First-principles data

RS-DDH predicts that SnSiGe2 [C222] has a calculated largest energy gap near the Fermi level of 0.621 eV and a calculated HOMO-LUMO gap of 0.621 eV. DSH gives Al2O4Zn spinel a calculated largest energy gap near the Fermi level of 7.810 eV and a calculated HOMO-LUMO gap of 7.810 eV. DFT-PBEsol predicts that GaAlAsSb [P-4m2] has a calculated largest energy gap near the Fermi level of 0.449 eV and a calculated HOMO-LUMO gap of 0.449 eV. B3LYP gives In_Ga in chalcopyrite CuGaS2 (1 in 8) a calculated largest energy gap near the Fermi level of 2.291 eV and a calculated HOMO-LUMO gap of 2.291 eV. When undoped CuGaS2 (chalcopyrite, I-42d) is measured, the band gap is 2.4 eV. DFT-HSE06 predicts that Fe substituting for Si in chalcopyrite MgSiAs2 [I-42d] (1 in 8) has a calculated largest energy gap near the Fermi level of 1.045 eV, a calculated HOMO-LUMO gap of 0.000 eV, a total spin magnetic moment of the cell of 4 Bohr magnetons and a largest on-site spin moment of 3.547 Bohr magnetons. Experiment gives undoped MgSiAs2 (I-42d) a band gap of 1.83 eV. vdW-DF-C09 predicts that Cu substituting for V in tetragonal LaVO4 [I41/amd] (1 in 6) has a calculated largest energy gap near the Fermi level of 2.642 eV and a calculated HOMO-LUMO gap of 0.000 eV. In experiments on undoped LaVO4 (monoclinic monazite, P21/c), the band gap is 3.5 eV (powder). RS-DDH predicts that CaV2O6 [C2/m] has a calculated largest energy gap near the Fermi level of 5.253 eV and a calculated HOMO-LUMO gap of 5.253 eV. r2SCAN+rVV10 gives CaO4Ru [I4_1] a calculated largest energy gap near the Fermi level of 1.207 eV and a calculated HOMO-LUMO gap of 0.756 eV. vdW-DF2 gives Y2Ni2O7 [Fd-3m] a calculated largest energy gap near the Fermi level of 0.530 eV and a calculated HOMO-LUMO gap of 0.530 eV. r2SCANh gives Ag_Cu in BCuS2 [I-42d] (1 in 10) a calculated largest energy gap near the Fermi level of 2.630 eV and a calculated HOMO-LUMO gap of 2.630 eV. Measurements on BCuS2 (I-42d) find an optical gap of 3.61 eV (at an unstated temperature, by diffuse reflectance, on a powder). BLYP+D3(BJ) gives Ga3P2As [P3m1] a calculated largest energy gap near the Fermi level of 1.006 eV and a calculated HOMO-LUMO gap of 1.006 eV. DFT (LDA) gives Sn_Sb (site 1 of 3) in Al5As3GaSb3 [Pmm2] (1 in 6) a calculated largest energy gap near the Fermi level of 0.414 eV and a calculated HOMO-LUMO gap of 0.000 eV. DFT-PBEsol predicts that Ge_Bi (3-fold site) in BiLuO3 [Cc] (1 in 8) has a calculated largest energy gap near the Fermi level of 1.834 eV and a calculated HOMO-LUMO gap of 0.000 eV. DFT-HSE06 gives Cl_Se (next to 1 Cd and 3 Zn) in ordered Cd0.5Zn0.5Se [C2] (1 in 18) a calculated largest energy gap near the Fermi level of 1.648 eV and a calculated HOMO-LUMO gap of 0.000 eV. Experimentally, undoped Cd0.5Zn0.5Se (alloy, F-43m) has a band gap of 2.1 eV (experimental value quoted from Adachi's 2009 compilation). HSE06+D3(BJ) predicts that ordered InTe0.25Se0.375S0.375 [Pm] has a calculated largest energy gap near the Fermi level of 1.277 eV and a calculated HOMO-LUMO gap of 1.277 eV. SOGGA11 predicts that H_i^{×} in Cs2F5KOZr [I4mm] (30-atom cell) has a calculated largest energy gap near the Fermi level of 4.820 eV and a calculated HOMO-LUMO gap of 0.491 eV.